At the DFT-PBEsol level, hafnium zirconium carbide (HfZrC2) (No. 166) (+2.4% (11-20) biaxial strain) shows a volume of 12.9 Å³ per atom.
According to PET-MAD-S 1.6+D3(BJ) (machine-learned potential), lead zinc telluride (PbZnTe2) (No. 187) has a volume of 38.3 Å³ per atom.
At the WC level, lead strontium titanium oxide (PbSrTi2O6) (No. 99) (uniaxial strain ε = -1.5% along [110]) shows a volume of 12.0 Å³ per atom.
At the DFT-PBE level, lithium strontium tantalum sulfide (Li2SrTa2S7) (No. 139) (at p = 8 GPa) shows a volume of 18.1 Å³ per atom.
At the PET-OMAD-S (machine-learned potential) level, yttrium aluminum gallium nitride (YAlGa2N4) (No. 82) (uniaxial strain ε = +0.8% along [001]) shows a volume of 12.6 Å³ per atom.
At the PET-OMat-S (machine-learned potential) level, barium hafnium zirconium oxide (Ba2HfZrO6) (No. 123) (uniaxial strain ε = +3% along [100]) shows a volume of 15.2 Å³ per atom.
At the DFT-PBEsol level, Ni3Sn2Sb2 (C2/m) (+1% biaxial strain in the (100) plane) shows a volume of 17.9 Å³ per atom.
At the MACE-MPA-0 (machine-learned potential) level, NiCoPt2 (Cmmm) (-2% biaxial strain in the (010) plane) shows a volume of 13.3 Å³ per atom.
According to DFT-PBE, Li2SrNb2O7 (I4/mmm) (+2% biaxial strain in the (001) plane) has a volume of 12.4 Å³ per atom. In the lab, unstrained Li2SrNb2O7 (I4/mmm) shows a volume of 11.76 Å³/atom (diffraction).
According to LAK, mercury(II) sulfide (No. 152) (at p = 2 GPa) has a volume of 22.5 Å³ per atom. When HgS (P3221) at ambient pressure is measured, the volume is 23.55 Å³/atom (diffraction).
According to DFT-PBE, strontium niobium titanium oxide (Sr3NbTi2O9) (No. 123) (-1.5% (001) biaxial strain) has a volume of 12.4 Å³ per atom.
At the DFT (LDA) level, gallium aluminum arsenide (GaAl4As5) (No. 160) (uniaxial strain ε = +1.2% along [0001]) shows a volume of 22.5 Å³ per atom.
According to vdW-DF-C09, strontium hafnium lead oxide (Sr2HfPbO6) (No. 123) has a volume of 14.6 Å³ per atom.
At the PET-OMAD-S (machine-learned potential) level, Au2AgSn intermetallic (No. 187) shows a volume of 21.1 Å³ per atom.
At the GFN1-xTB (tight binding) level, willemite-II trisilicon tetranitride (uniaxial strain ε = -1.5% along [001]) shows a volume of 10.4 Å³ per atom. When unstrained Si3N4 (P63/m) is measured, the volume is 10.40 Å³/atom (295 K, diffraction).
At the PW91 level, B2 TiOs shows a volume of 14.8 Å³ per atom. Experimentally, it has a volume of 14.61 Å³/atom (diffraction).
At the PET-OMat-S (machine-learned potential) level, CsTiBr3 (P63/mmc) (+1% biaxial strain in the (0001) plane) shows a volume of 33.9 Å³ per atom. As measured, unstrained CsTiBr3 (P63/mmc) has a volume of 32.27 Å³/atom (diffraction).
At the PET-OMat-S (machine-learned potential) level, B3Al5N8 (No. 8) shows a volume of 8.8 Å³ per atom.
At the PBE+D4 level, As2SeTe2 (No. 160) shows a volume of 25.5 Å³ per atom.
At the MACE-MPA-0 (machine-learned potential) level, silicon(IV) oxide (No. 8) shows a volume of 19.3 Å³ per atom. Experimentally, it has a volume of 18.43 Å³/atom (298 K, diffraction).
At the DFT-PBE level, MgO2 (R-3m) shows a volume of 10.3 Å³ per atom.
At the PET-OMat-S (machine-learned potential) level, MgCdTe2 (P3m1) shows a volume of 35.4 Å³ per atom.
At the RPBE level, PdPtCu6 (Fm-3m) shows a volume of 13.3 Å³ per atom.
At the PBE+D3(BJ) level, hafnium zirconium tantalum telluride (HfZrTa2Te8) (No. 10) (uniaxial strain ε = -2.4% along [010]) shows a volume of 26.3 Å³ per atom.
According to PET-OMat-S (machine-learned potential), elemental silicon (No. 12) (+0.8% (001) biaxial strain) has a volume of 21.5 Å³ per atom. In experiments on unstrained Si (Fd-3m), the volume is 20.02 Å³/atom (diffraction).
At the WC level, zinc indium gallium oxide (Zn3InGaO6) (No. 160) (at p = 3 GPa) shows a volume of 11.7 Å³ per atom.
According to rigid-ion Morse (force field), calcium zinc oxide (CaZn3O4) (No. 160) has a volume of 13.2 Å³ per atom.
At the DFT-PBE level, TaAs (P-6m2) (+3% biaxial strain in the (0001) plane) shows a volume of 18.3 Å³ per atom.
At the MACE-MPA-0 (machine-learned potential) level, cubic barium zirconium oxide (No. 221) (at p = 1.5 GPa) shows a volume of 15.3 Å³ per atom. In experiments on BaZrO3 (Pm-3m) at ambient pressure, the volume is 14.73 Å³/atom (diffraction).
At the DFT-PBEsol level, delta′-niobium(III) nitride (No. 194) (at p = 10 GPa) shows a volume of 10.1 Å³ per atom. As measured, NbN (P63/mmc) at ambient pressure has a volume of 10.55 Å³/atom (diffraction).
According to DFT-PBE, Fe2Co3Ni3 (P-4m2) (-1.6% biaxial strain in the (001) plane) has a volume of 10.9 Å³ per atom.
At the DFT-PBE level, Pt2ZnSn (F-43m) (at 16 GPa) shows a volume of 15.6 Å³ per atom.